Crystal  Symmetry  System  experiment  Functional  Remark  Result
Mg2AuAlTe4  I-42m  on the lattice of Mg2AgAlTe4  -  DFT-r2SCAN  -  arithmetic mean of the Voigt and Reuss shear moduli 16.35 GPa; Hill Young's modulus E$_{H}$ 43.49 GPa; C11 57.02 GPa; C12 35.64 GPa; C13 35.72 GPa
C$_{4}$H$_{20}$B$_{4}$F$_{2}$N$_{2}$O$_{6}$  P$\bar{1}$  at 3 GPa  -  rVV10  -  atomic volume 7.2 Å^3/atom
La$_{4}$PSe$_{3}$  I4/mmm  +1.5% biaxial strain in the (001) plane  -  DFT-HSE06  -  mean density of states in a window of roughly ±0.2 eV centred on E$_{F}$ 0.399 states/eV per atom
Ni-Pd-In compound NiPd$_{4}$In  Cmmm  -  -  DFT-r2SCAN  -  density 11.08 g cm⁻³; average nearest-neighbor distance 2.705 Å; a-axis lattice constant 4.009 Å; lattice constant b 11.18 Å; unit-cell edge length c 4.007 Å; average of the 12 shortest interatomic distances from the Ni site 2.748 Å
Mg-Ru-Pt-In compound MgRuPtIn  P4/mmm  -  -  SevenNet-0 (machine-learned potential)  doubtful: it relaxed to a cell whose proportions differ from the given one's by over 8%  bulk modulus B$_{0}$ 135 GPa
MnZrO3  R3c  -  -  PET-OMat-S (machine-learned potential)  -  arithmetic mean of the Voigt and Reuss shear moduli 64.56 GPa; Hill Young's modulus E$_{H}$ 170.7 GPa; C11 262.2 GPa; C12 132.9 GPa; C13 112.4 GPa; C33 211.4 GPa
GeH$_{8}$  I$\bar{4}$m2  at 1 GPa  -  mTASK  -  electron effective mass 0.86 m_0
Mg4S2SeTe  P-4m2  -  -  DFT-PBEsol  -  electron effective mass 0.24 m_0
KIn2TiCl6  R3  -  -  DFT-PBEsol  -  atomic volume 28.8 Å^3/atom
nickel vanadium selenide (NiV$_{2}$Se$_{6}$)  C2/m  -  -  optPBE-vdW  -  mean density of states in a window of roughly ±0.2 eV centred on E$_{F}$ 0.321 states/eV per atom
SrB$_{6}$ (strontium boride)  Pm$\bar{3}$m  -  a = 4.195 Å, density = 3.43 g/cm³ (cubic)  DFT-r2SCAN  -  a-axis lattice constant 4.191 Å; density 3.441 g cm⁻³; average nearest-neighbor distance 1.901 Å; minimum first-shell coordination distance d$_{min}$ of B 1.703 Å; maximum distance from B to its first-shell neighbors 1.759 Å
CuHgAlTe3  Cm  -  -  MACE-MPA-0 (machine-learned potential)  -  arithmetic mean of the Voigt and Reuss shear moduli 17.08 GPa; Hill Young's modulus E$_{H}$ 45.20 GPa; VRH Poisson's ratio 0.323; aggregate compressional wave velocity V$_{P}$ 3.301 km/s; polycrystalline transverse sound velocity 1.688 km/s; Debye temperature Θ$_{D}$ from the average sound velocity 179.0 K